Simulation summary

CaCu5-type LaNi5 | rev-vdW-DF2 | volume per atom 14.1 Å^3/atom; vs experiment: volume 14.46 Å³/atom (diffraction)
cubic BH4Rb in #216 | r2SCANh | calculated E_g (direct) 7.32 eV
X2 phase O5SiY2, with r2SCAN cell and atomic positions | GGA-PBEsol (remark: on the structure from r²SCAN, of the electrons alone, at long wavelengths) | optical refractive index 1.88 | birefringence magnitude 0.0318; vs experiment: refractive index 1.785 (single crystal, at 633 nm, printed as n_xy)
zircon-type O4PTm | AM05 | bulk modulus B 152 GPa; vs experiment: bulk modulus 144 GPa (zircon, 300 K, high-pressure XRD)
Mo3Sb7 in #229 | revPBE | volume per atom 22.9 Å^3/atom
scheelite-type BaMoO4 in I41/a, on the r2SCAN structure | G0W0@r2SCAN | calculated bandgap energy 6.61 eV; vs experiment: optical gap 4.3 eV (scheelite, powder, solid-state synthesis at 900 C, crystallite size 154 nm, UV-Vis absorption)
Na6OS8Si3 in #14 | MS2 | heat of formation -1.29 eV per atom
Na3Li(SO4)2·6H2O in #161 | r2SCAN0 | calculated bandgap energy 8.28 eV
clinopyroxene CrGe2LiO6 in #14 | RPBE | bulk modulus B 87 GPa
β-Ag2MoO4 | PBE0 | volume per atom 14.7 Å^3/atom; vs experiment: volume 14.45 Å³/atom (298 K, diffraction)
K2Mn(SO4)2·2H2O in P-1 | PBE0 | calculated E_g (direct) 6.80 eV
B1 HRb | HSE06+D3 | calculated bandgap energy 3.88 eV; vs experiment: band gap 4.91 eV (powder, optical transmission)